According to LDA, CaCP2 in R-3m, No. 166 has an average electron effective mass of 0.17 m₀.
Experiment gives Li3Sb (Fm-3m) a volume of 17.64 Å³/atom (diffraction). According to r2SCAN, Li3Sb in Fm-3m has a volume per atom of 17.4 Å3/atom.
According to PBEsol, HfTiN2 in P4/nmm, No. 129 has an electrical resistivity at 300 K of 24.6 μΩ cm.
At the PBEsol level, HgGaO2 in P6_3/mmc, No. 194 (remark: without LO-TO splitting) shows a highest-frequency Γ mode without LO–TO splitting of 574 cm⁻¹.
At the PET-MAD-S 1.6 (machine-learned potential) level, GaAl2PSb2 in Cm, No. 8 shows a ΔHf of -0.35 eV atom⁻¹.
Measurements on SrCl2 (Fm-3m) at ambient pressure find a band gap of 7.5 eV (Cl K and L2). At the WC level, cubic strontium dichloride (at 1.5 GPa) shows a calculated energy band gap of 5.37 eV.
At the PET-OMAD-S (machine-learned potential) level, Y2TlAg in Fm-3m, No. 225 shows a K0 of 64 GPa.
At the PBEsol level, beta-strontium carbodiimide (+1.6% biaxial strain in the (0001) plane, other dimensions held) shows a calculated energy band gap of 3.07 eV.
According to PBEsol, GaAl3N4 in P-4m2, No. 115 has an average electron effective mass of 0.37 m₀.
In experiments on unstrained AlAs (zincblende, F-43m), the smallest direct gap is 3.14 eV (300 K, transmission). According to GW (G0W0 from PBE), aluminium arsenide (AlAs) (-3% uniaxial strain along [111]) has a calculated lowest direct bandgap of 2.572 eV.
At the PBEsol level, GaB2N2P in P3m1, No. 156 shows a mh* (harmonic average over directions) of 0.370 m₀, an isotropic shear modulus μ (Hill approximation) of 107.5 GPa, a Hill-averaged Young's modulus of 273.5 GPa, an elastic stiffness constant C11 of 315.5 GPa and an elastic stiffness constant C12 of 164.8 GPa.
At the PBEsol level, ZrWAlC in P-6m2 shows an elastic stiffness constant C33 of 285.6 GPa, an elastic stiffness constant C44 of 124.3 GPa, a VRH Poisson's ratio of 0.241, a longitudinal sound velocity vl (polycrystalline) of 6.000 km/s, a transverse sound velocity vt of the polycrystalline aggregate of 3.504 km/s and a Debye temperature derived from elastic moduli of 471.8 K.
Measurements on unstrained NaRhO2 (R-3m) find a band gap of 1.8 eV (298 K, UV-vis diffuse reflectance). At the HSE06@PBE level, O3-NaRhO2 (-1.5% biaxial strain in the (0001) plane) shows a calculated energy band gap of 3.16 eV.
Experimentally, GeS (orthorhombic layered, Pnma) has a band gap of 1.69 eV (80 K, optical absorption). At the PBE0 level, germanium(II) sulfide (GeS) in R3m, No. 160 (remark: doubtful: the step to a band edge, which was taken from another method's bands, may not hold here) shows a calculated energy band gap of 0.89 eV.
At the PBEsol level, HfMo3N4 in P-6m2, No. 187 shows a near-Fermi-level density of states (DOS, window half-width ≈ 0.2 eV) of 0.503 states/eV per atom, an isotropic shear modulus μ (Hill approximation) of 136.2 GPa, a Hill-averaged Young's modulus of 360.0 GPa, an elastic stiffness constant C11 of 560.8 GPa, an elastic stiffness constant C12 of 231.6 GPa and an elastic stiffness constant C13 of 225.0 GPa.
According to PET-MAD-S 1.6 (machine-learned potential), fluorite-type cobalt disilicide in Fm-3m, No. 225 (+2% uniaxial strain along [110]) has a strain-induced change in total energy of 2.942 meV/atom and a σ (uniaxial, tension positive) of 3.972 GPa.
In experiments on PtGa2 (Fm-3m), the volume is 17.21 Å³/atom (diffraction). At the PBEsol level, fluorite-type PtGa2 in Fm-3m shows a volume per atom of 17.3 Å3/atom.
At the PBEsol level, Sc2GaN3 in I4/mmm, No. 139 shows a mh* (harmonic average over directions) of 0.342 m₀.
At the WC level, zinc monoselenide (ZnSe) (remark: doubtful: it includes the strain energy of another functional's geometry) shows a total energy per atom referenced to the wurtzite (B4) structure of -4.36 meV/atom.
At the AM05 level, CaCu5-type YCu5 shows a near-Fermi-level density of states (DOS, window half-width ≈ 0.2 eV) of 0.555 states/eV per atom.
Experimentally, MgSiO3 (R-3) has a volume of 8.75 Å³/atom (diffraction). At the rigid-ion Morse (force field) level, akimotoite (magnesium metasilicate) shows a volume per atom of 9.3 Å3/atom.
Experimentally, Ti (P63/mmc) at ambient pressure has a plasma energy of 2.52 eV (Drude fit by eye to infrared optical constants). At the PBE level, face-centered cubic titanium (at 4 GPa) shows a near-Fermi-level density of states (DOS, window half-width ≈ 0.2 eV) of 1.657 states/eV per atom, an avg. Fermi velocity vF of 3.527 10⁵ m/s, a Drude ħω_p (rms average over x, y and z) of 5.985 eV and a (ρλ)_avg over directions of 5.288 10⁻¹⁶ Ω m².
According to rev-vdW-DF2, MgO in Fm-3m (+1.6% uniaxial strain along [001]) has an average electron effective mass of 0.34 m₀.
According to r2SCAN, InAuPdSn in P3m1 has a ΔHf of -0.37 eV atom⁻¹.
According to LDA, half-Heusler TaFeSb (remark: without LO-TO splitting) has a highest-frequency Γ mode without LO–TO splitting of 284 cm⁻¹.
At the revPBE level, AuGa2 in Fm-3m shows a K0 of 67 GPa.
At the HSEsol level, InAl2P2As in P3m1 shows a calculated energy band gap of 1.31 eV.
According to PBEsol, pyrite-type RuS2 in Pa-3 has a K0 of 197 GPa.
In the lab, NaNCS (Pnma) shows a volume of 19.36 Å³/atom (diffraction). At the r2SCAN level, NaNCS in R3m shows a volume per atom of 19.4 Å3/atom.
According to PBEsol, ScInN2 in R3m, No. 160 has a softest optical mode frequency at q = 0 (negative if unstable) of 106.4 cm⁻¹, an average ε∞ of 7.104 and a directionally averaged long-wavelength refractive index of 2.665.
Experimentally, unstrained CaMgC2O6 (dolomite, R-3) has a = 4.84, c = 15.96 Å and a density of 2.866 g/cm³ (at STP). At the PBEsol level, dolomite CaMgC2O6 in R-3 (-2% biaxial strain in the (0001) plane) shows an a of 4.722 Å, a cell parameter along the c axis of 16.22 Å, a density of 2.933 g cm⁻³, a mean NN distance of 1.473 Å, a shortest bond length from Mg to its first coordination sphere of 2.061 Å and a distance from magnesium to the furthest atom in its first coordination sphere of 2.061 Å.
Measurements on unstrained MgF2 (P42/mnm) find a band gap of 12.0 eV. At the PBEsol+D3 level, sellaite (magnesium difluoride) (+2% uniaxial strain along [001], other dimensions held) shows a calculated energy band gap of 6.55 eV.